Simulation summary

Within DFT (r2SCAN), C1 Fe1 Tb1 (P42/mmc, tetragonal) is found to have an atomic volume of 16.1 Å³ per atom. The (001) surface of InSn3Sb (C2/m) was studied in r2SCAN+rVV10, where its E_surf equals 0.73 J/m². F3 Sc1 (P6322, hexagonal) was studied in DFT (r2SCAN), where its ΔHf equals -4.24 eV/atom. Experimentally, F3 Sc1 (Pm-3m) has a formation enthalpy of -1629.2 kJ/mol (298 K). Within DFT (r2SCAN), rutile FeO2 is found to have a theoretical density of 5.56 g/cm^3 and a cohesive energy per atom of 4.78 eV/atom. Within r2SCAN+rVV10, Al2 Fe1 Ni1 S5 (Cm, monoclinic) is found to have a theoretical density of 3.58 g/cm^3, an energy relative to the most stable decomposition products of 24 meV/atom and a cohesive energy per atom of 4.54 eV/atom. Within DFT (r2SCAN), Ca3 O5 Ru1 (P21/c, monoclinic) is found to have a μ0M of 0.00 T and an E(lowest non-FM order) − E(FM) of -2 meV per magnetic atom. Within DFT (r2SCAN), Au1 Ga2 (Fm-3m, cubic) is found to have an atomic volume of 18.9 Å³ per atom. In the lab, Au1 Ga2 (Fm-3m) shows a volume of 18.57 Å³/atom (diffraction). Br1 Cl1 Sc1 (P63mc, hexagonal) was studied in r2SCAN+rVV10, where its atomic volume equals 24.0 Å³ per atom. Al1 O5 W1 (Pmm2, orthorhombic) was studied in r2SCAN+rVV10 (remark: the magnetic order is undecided), where its largest site-resolved magnetic moment equals 0.55 μ_B, its μ0M equals 0.07 T and its E(lowest non-FM order) − E(FM) equals 0.0 meV per magnetic atom. Co3 Rh5 (P-6m2, hexagonal) (double counting: fixed, bands: r2scan, kelvin: 600) was studied in r2SCAN+DMFT at 600 K with a fixed double counting, paramagnetic, where its paramagnetic DMFT band gap equals 0.0 eV, its largest long-lived local moment along one axis in paramagnetic DMFT equals 0.96 μ_B and its largest unscreened (instantaneous) local moment along one axis within DMFT equals 1.71 μ_B. Within r2SCAN+rVV10, C1 N4 Ti2 (P-3m1, trigonal) is found to have a ΔHf of -0.89 eV/atom. Within r2SCAN+U, Mo1 O3 Y1 (R3c, rhombohedral) is found to have a maximum altermagnetic spin splitting of 0.14 eV, an average altermagnetic spin splitting of 0.030 eV and a stabilization energy of the best altermagnetic state over the best non-altermagnetic state of 14.7 meV per magnetic atom. Within r2SCAN+rVV10, Al1 Cr1 F1 O4 (P4122, tetragonal) is found to have a theoretical density of 3.17 g/cm^3, an energy relative to the most stable decomposition products of 14 meV/atom and a cohesive energy per atom of 5.33 eV/atom. Bi (I-43d, cubic) (nonmagnetic calculation) was studied in r2SCAN+rVV10, where its atomic volume equals 31.5 Å³ per atom. In experiments on Bi (R-3m), the volume is 35.07 Å³/atom (78 K, diffraction). Within r2SCAN+U, Fe6 Ga1 In3 Mn1 O18 Ti1 (Pnn2, orthorhombic) is found to have a ΔHf of -1.93 eV/atom. As2 Fe1 Mn1 (Pmc21, orthorhombic) was studied in DFT (r2SCAN) (remark: not an altermagnet), where its degree of spin polarisation of a current flowing in the best direction equals 0.00 %, its maximum altermagnetic spin splitting equals 0.00 eV and its average altermagnetic spin splitting equals 0.000 eV. Within r2SCAN+rVV10, Pb1 Se3 Ti1 (Pnma, orthorhombic) is found to have a theoretical density of 6.65 g/cm^3, an energy relative to the most stable decomposition products of 37 meV/atom and a cohesive energy per atom of 4.24 eV/atom. Br1 Cu1 H1 O1 (P21/c, monoclinic) was studied in r2SCAN+rVV10, where its atomic volume equals 13.8 Å³ per atom. Within r2SCAN+rVV10, Cr1 Ga3 Te6 (P21/m, monoclinic) is found to have a theoretical density of 5.87 g/cm^3, an energy relative to the most stable decomposition products of 46 meV/atom, a cohesive energy per atom of 3.14 eV/atom and a density of states at the Fermi energy of 0.18 per eV per atom. Within DFT-PBEsol, Nb4MoAs4 (I4/m) is found to have a ΔHf of -0.63 eV/atom. PbHg2F6 (Immm) was studied in hybrid DFT (HSE06), where its computed band gap equals 3.35 eV. Sr3CuNbN4 (Pnna) (no spin) was studied in DFT (r2SCAN), where its ΔHf equals -0.96 eV/atom. Ca5CAs2 (P21/c) was studied in DFT (r2SCAN), where its largest site-resolved magnetic moment equals 0.12 μ_B. Within r2SCAN+rVV10, Nb2 S5 (Cm, monoclinic) is found to have a largest site-resolved magnetic moment of 0.41 μ_B, a μ0M of 0.00 T, an absolute spin polarisation at the Fermi level of 0.00 % and an E(lowest non-FM order) − E(FM) of -12 meV per magnetic atom.